C10H4F3NO2S (space group P2_1/c, #14) by rVV10 (remark: doubtful) → direction-averaged hole mass m_h (harmonic mean) 4.885 m0
CdMnS2 (space group Cm) by DFT (r2SCAN) → mean S-site bond distance (CN = 4) 2.483 Å
Fe2GeSbZr2 (space group I-42d, #122), spin-restricted by DFT (LDA) → D(E) averaged from about 0.4 eV below to about 0.4 eV above E_F 1.574 states/eV per atom
At2Ba (space group P-3m1, #164) by rev-vdW-DF2 (remark: without LO-TO splitting) → top zone-centre optical mode 95 1/cm
Co6PdPt5 (space group Immm, #71), +1.6% (001) biaxial strain by DFT-PBEsol → net spin moment 1.12 μB/atom
CaCu2Te2 (space group P-3m1, #164) by hybrid DFT (HSE06) → E_f -0.83 eV atom⁻¹
bcc niobium metal, +1.6% biaxial strain parallel to (110), zero out-of-plane strain by rev-vdW-DF2 → power reflection coefficient at 589 nm 55.43 %, refractive index at a wavelength of 589 nm 3.361, k (589 nm) 3.338, refractive index at a wavelength of 193 nm 0.644, k (193 nm) 2.591 [experiment: unstrained Nb (Im-3m): refractive index = 2.83 (at 632.8 nm)]
Ta7W5 (space group Cmmm, #65) by PET-OMat-S (machine-learned potential) → average volume per atom 17.3 Å³ per atom
GeSn (space group P6_3mc, #186) by DFT-PBEsol → incompressibility 53 GPa
tantalum digermanide (space group P4/nmm, #129) by optB86b-vdW → D(E) averaged from about 0.2 eV below to about 0.2 eV above E_F 0.389 states/eV per atom, energy relative to the P6222 phase 93.27 meV atom⁻¹
Hf2S10TiZr2 (space group R3m, #160) by DFT (r2SCAN) → average volume per atom 18.8 Å³ per atom
antipolar orthorhombic zirconium dioxide by DFT (r2SCAN) → a 5.101 Å, b-axis lattice constant 10.10 Å, c lattice constant 5.273 Å, density 6.027 g cm⁻³, nearest-neighbor distance averaged over all atoms 2.088 Å, distance from zirconium to the closest atom in its first coordination shell 2.053 Å [experiment: a = 10.086, b = 5.261, c = 5.091 Å (powder, time-of-flight neutron diffraction, on the paper's own axes); ZrO2 (baddeleyite, P21/c): density = 5.7 g/cm³ (specific gravity)]
S6SnTa2 (space group P1, #1), P1 ordered phase by r2SCAN+D3(BJ) → E_f -0.98 eV atom⁻¹
BrCsF2 (space group R-3m, #166) by DFT-PBEsol → average volume per atom 30.8 Å³ per atom
Ca2IrInO6 (space group C2/m) by DFT-PBEsol → net spin moment 0.19 μB/atom
Co7IrTi8 (space group I4/mmm, #139) by PBEsol+DMFT → long-time d-shell moment in the paramagnet (maximum over sites) 0.703 μB, instantaneous d-shell moment (maximum over sites) 1.619 μB, mass enhancement factor 1.759
Mo2NbW4 (space group Cm, #8), +1.5% (001) biaxial strain by DFT-PBEsol → D(E) averaged from about 0.2 eV below to about 0.2 eV above E_F 0.421 states/eV per atom, elastic strain energy 10.47 meV atom⁻¹, mean in-plane stress σ_∥ (positive = tensile) 7.071 GPa
AgAl8Pt3Ru4 (space group I4/mmm, #139) by AM05 → D(E) averaged from about 0.4 eV below to about 0.4 eV above E_F 0.315 states/eV per atom
Bi2O5S (space group P1, #1) by DFT (r2SCAN) → E_f -1.36 eV atom⁻¹
MoO6Y2 (space group Aea2, #41), lattice parameters set to Bi2MoO6 values by DFT-PBEsol (remark: doubtful) → direction-averaged hole mass m_h (harmonic mean) 2.774 m0
HfSSe9Ta4 (space group R3m, #160) by rVV10 → average volume per atom 23.1 Å³ per atom
C16H4Cl4N4 (space group P-1, #2), 4 GPa by r2SCAN+D3(BJ) → calculated direct band gap 1.651 eV
Ag3BiSe4 (space group I-42m, #121), +1.2% (001) biaxial strain by DFT (r2SCAN) → D(E) averaged from about 0.2 eV below to about 0.2 eV above E_F 0.517 states/eV per atom, elastic strain energy 0.698 meV atom⁻¹, mean in-plane stress σ_∥ (positive = tensile) 0.308 GPa
CdClI (space group P21/m), +3.6% uniaxial strain along [001] by rev-vdW-DF2 → calculated direct band gap 2.032 eV